Simulation summary

compound; space group; case; method; remark; calculated Eg [eV]; lab value
tetragonal potassium hexachlorostannate; -; +3% uniaxial strain parallel to [001]; LDA; -; 2.5; -
D023 hafnium trialuminide; I4/mmm; ε_biax = +3% in the (110) plane, all other strains zero; r2SCAN; -; 0.0; unstrained HfAl3 (I4/mmm): band gap 0 eV (metallic, no gap)
hexagonal gallium phosphide; -; -; LDA; -; 1.3; GaP (P63mc): band gap 2.19 eV (nanostructure, film, 10 K, photoluminescence excitation)
Sr2HfPbO6; P4/mmm; -; HSEsol; doubtful: the pseudopotential, basis or grid may have caused an error; 1.9; -
Pd4BC; I422; -; PBEsol; -; 0.0; -
Pb2ZrTiO6; I4mm; +2% uniaxial strain along [100]; LDA; -; 2.1; -
ZrSn3S8; -; sheet, -0.75% in-plane uniaxial strain perpendicular to the shortest lattice vector; r2SCAN; -; 1.1; -
Ba3WS6; Fm-3m; at 1.5 GPa; B3LYP; -; 1.1; -